DFT results

## tetragonal Cs2Cd2AsBi (space group P4mm)
PET-OMAD-S (machine-learned potential) results
remark: without LO-TO splitting
highest Γ-point phonon frequency: 147 cm⁻¹

## orthorhombic intermetallic MnFe4PdCo2 (space group Pmmm)
MACE-MPA-0 (machine-learned potential) results
remark: without LO-TO splitting
highest Γ-point phonon frequency: 264 cm⁻¹

## tetragonal intermetallic Ni2AgCu3 (space group P4/mmm)
EAM (force field) results
remark: doubtful: it relaxed to a cell whose proportions differ from the given one's by over 8%; without LO-TO splitting
highest Γ-point phonon frequency: 272 cm⁻¹

## orthorhombic Cu4InSn2Sb (copper indium tin antimonide) (space group Pmm2)
PET-OMat-S (machine-learned potential) results
remark: without LO-TO splitting
highest Γ-point phonon frequency: 183 cm⁻¹

## Cl (space group Cmce), at 6 GPa
HSE06+D3 results
remark: without LO-TO splitting
highest Γ-point phonon frequency: 549 cm⁻¹
experiment: Cl (Cmce) at ambient pressure: highest zone-centre phonon = 540 cm⁻¹ (15 K, Raman spectroscopy)

## tetragonal intermetallic CoPtNiGa (space group P4/nmm)
HSE06 results
remark: doubtful: it relaxed to a cell whose proportions differ from the given one's by over 8%; without LO-TO splitting
highest Γ-point phonon frequency: 247 cm⁻¹

## trigonal NaSr3Ta2O9 (sodium strontium tantalum oxide) (space group P-3m1)
PBEsol results
remark: without LO-TO splitting
highest Γ-point phonon frequency: 852 cm⁻¹

## tetragonal SrMnZnAs (strontium manganese zinc arsenide) (space group P4/nmm)
MACE-MPA-0 (machine-learned potential) results
remark: without LO-TO splitting
highest Γ-point phonon frequency: 274 cm⁻¹

## trigonal ordered Cs1.5Rb0.5KBi (space group P3m1)
PET-MAD-S 1.6 (machine-learned potential) results
remark: without LO-TO splitting
highest Γ-point phonon frequency: 107 cm⁻¹

## WRu2Ga (space group P4/mmm)
MACE-MPA-0 (machine-learned potential) results
remark: without LO-TO splitting
highest Γ-point phonon frequency: 193 cm⁻¹

## orthorhombic ordered Ga0.5Al0.5As0.5Sb0.5 (space group Pmc2_1)
PBEsol results
remark: without LO-TO splitting
highest Γ-point phonon frequency: 347 cm⁻¹

## Li3NpSe4 (space group Fmmm)
SevenNet-l3i5 (machine-learned potential) results
remark: without LO-TO splitting
highest Γ-point phonon frequency: 275 cm⁻¹

## orthorhombic ZrMoVN3 (zirconium molybdenum vanadium nitride) (space group Imm2)
PET-OMat-S (machine-learned potential) results
remark: without LO-TO splitting
highest Γ-point phonon frequency: 789 cm⁻¹

## CaZrO3 (space group R-3c)
MACE-MPA-0 (machine-learned potential) results
remark: without LO-TO splitting
highest Γ-point phonon frequency: 741 cm⁻¹

## Ti6Co5Fe (space group Immm)
MACE-MPA-0 (machine-learned potential) results
remark: without LO-TO splitting
highest Γ-point phonon frequency: 301 cm⁻¹

## tetragonal ordered Hf0.5Zr0.5TiNiRu (space group P-4m2)
r2SCAN results
remark: without LO-TO splitting
highest Γ-point phonon frequency: 277 cm⁻¹

## orthorhombic carbon ditelluride (space group Cmce), at 1.5 GPa
HSE06+D3(BJ) results
remark: without LO-TO splitting
highest Γ-point phonon frequency: 1077 cm⁻¹

## cubic intermetallic PtAg3 (space group Pm-3m)
r2SCAN results
remark: without LO-TO splitting
highest Γ-point phonon frequency: 177 cm⁻¹

## Ag4SeF2 (space group I4/mmm)
SevenNet-l3i5+D3(BJ) (machine-learned potential) results
remark: without LO-TO splitting
highest Γ-point phonon frequency: 390 cm⁻¹

## cubic intermetallic Au2Pb (space group Fd-3m)
PBEsol results
remark: without LO-TO splitting
highest Γ-point phonon frequency: 185 cm⁻¹

## Y3Ru2Zn4 (space group C2/m)
PBEsol results
remark: without LO-TO splitting
highest Γ-point phonon frequency: 213 cm⁻¹

## cubic intermetallic GaPbBi2 (space group Fm-3m)
SevenNet-l3i5 (machine-learned potential) results
remark: without LO-TO splitting
highest Γ-point phonon frequency: 60 cm⁻¹

## hexagonal MnFe6Ge6 (manganese iron germanide) (space group P6/mmm)
SevenNet-l3i5 (machine-learned potential) results
remark: without LO-TO splitting
highest Γ-point phonon frequency: 305 cm⁻¹

## monoclinic C10H16N4O4 (space group P2_1/c), at 3 GPa
optPBE-vdW results
remark: without LO-TO splitting
highest Γ-point phonon frequency: 3146 cm⁻¹

## Ni4Cu5 (space group I4/mmm)
MACE-MPA-0 (machine-learned potential) results
remark: without LO-TO splitting
highest Γ-point phonon frequency: 239 cm⁻¹

## FeAl4 (space group I4/m)
r2SCAN results
remark: without LO-TO splitting
highest Γ-point phonon frequency: 417 cm⁻¹

## trigonal NbMoCN (space group P3m1)
PET-OMat-S (machine-learned potential) results
remark: without LO-TO splitting
highest Γ-point phonon frequency: 674 cm⁻¹

## rhombohedral intermetallic MgTi3Co4 (space group R-3m)
EAM (force field) results
remark: without LO-TO splitting
highest Γ-point phonon frequency: 356 cm⁻¹

## TiTa2NiSi4 (space group Pmm2)
HSE06 results
remark: without LO-TO splitting
highest Γ-point phonon frequency: 416 cm⁻¹

## cubic Cs2PoI6 (space group Fm-3m), +3% biaxial strain in the (110) plane
r2SCAN results
remark: without LO-TO splitting
highest Γ-point phonon frequency: 137 cm⁻¹

## 4H-silicon carbide, started as P63mc
PBEsol results
remark: without LO-TO splitting
highest Γ-point phonon frequency: 907 cm⁻¹
experiment: SiC (3-layer polytype, F-43m): highest zone-centre phonon = 795 cm⁻¹ (Raman)

## monoclinic TaCl3Br (space group C2/m)
HSE06+D3(BJ) results
remark: without LO-TO splitting
highest Γ-point phonon frequency: 376 cm⁻¹